Computed values

tetradymite-type Sb2Te2Se | r²SCAN+rVV10 | mean atomic volume: 31.1 Å^3/atom; vs experiment: volume 30.32 Å³/atom (302 K, diffraction)
cubic KNbO3 | r²SCAN0 | mean atomic volume: 12.5 Å^3/atom; vs experiment: KNbO3 (P4mm): volume 12.98 Å³/atom (diffraction)
ZrPt in Cmcm | PET-MAD (a learned potential that was trained on r²SCAN), at its own relaxed structure and not DFT's | mean atomic volume: 19.2 Å^3/atom; vs experiment: ZrPt (Pm-3m): volume 18.13 Å³/atom (diffraction)
LaRhO3 in Pnma | r²SCANh | mean atomic volume: 12.4 Å^3/atom; vs experiment: volume 12.43 Å³/atom (294 K, diffraction)
pyrope garnet Mg3Al2Si3O12 | PBEsol | mean atomic volume: 9.4 Å^3/atom; vs experiment: volume 9.36 Å³/atom (100 K, diffraction)
EuF2 in Fm-3m | r2SCAN | mean atomic volume: 16.3 Å^3/atom; vs experiment: volume 16.23 Å³/atom (diffraction)
MgAl2O4 spinel in Fd-3m | revPBE | mean atomic volume: 9.9 Å^3/atom; vs experiment: volume 9.42 Å³/atom (diffraction)
half-Heusler LaPdBi | HSE06 | mean atomic volume: 27.5 Å^3/atom
YbAl2 in #227 | LDA | mean atomic volume: 19.0 Å^3/atom
CuMnO2 in #12 | PBE | mean atomic volume: 11.8 Å^3/atom; vs experiment: volume 11.38 Å³/atom (diffraction)
Zr5Ge3 in #193 | HSE06+D3 | mean atomic volume: 18.8 Å^3/atom
rock-salt ThC | SCAN | mean atomic volume: 19.1 Å^3/atom
Na2Ti3O7 in #11 | HSE06+D3 | mean atomic volume: 11.6 Å^3/atom; vs experiment: volume 12.16 Å³/atom (diffraction)
NaLuS2 in #166 | rVV10 | mean atomic volume: 21.9 Å^3/atom; vs experiment: volume 21.49 Å³/atom (293 K, diffraction)
Bi2ZnB2O7 in #32 | revPBE+D3 | mean atomic volume: 12.3 Å^3/atom; vs experiment: volume 12.13 Å³/atom (293 K, diffraction)
Rb(H2SeO3)(HSeO3) in #19 | HSE06+D3 | mean atomic volume: 13.5 Å^3/atom; vs experiment: volume 13.84 Å³/atom (diffraction)